Benchmark for BiPdTe (P213)

Band gap: calculated: HSE06 with spin-orbit coupling 0.00 eV; r²SCAN+SOC 0.00 eV; r²SCAN+rVV10 0.00 eV; HSE06 0.00 eV; r²SCAN 0.00 eV; SCAN 0.00 eV; LDA 0.00 eV; PBE 0.00 eV; optB88-vdW 0.00 eV; vdW-DF3-opt1 0.00 eV; PBEsol 0.00 eV | expt.: 0 eV (cobaltite type, a metal, no gap)
Lattice constant a: calculated: r²SCAN 6.726 Å | expt.: 6.642 Å
Superconducting temperature: calculated: isotropic Eliashberg theory in PBEsol 0.2 K; anisotropic Eliashberg theory in PBEsol 0.2 K | expt.: 1.2 K (cobaltite type, approximate)
Density: calculated: r²SCAN 9.68 g/cm³; r²SCAN+rVV10 9.84 g/cm³; PBE 9.52 g/cm³ | expt.: 10 g/cm³ (michenerite, X-ray density, approximate)